Computed values

arsenopyrite FeAsS; DFT-r2SCAN; volume 14.2 Å3/atom; vs expt.: volume 14.62 Å³/atom (diffraction)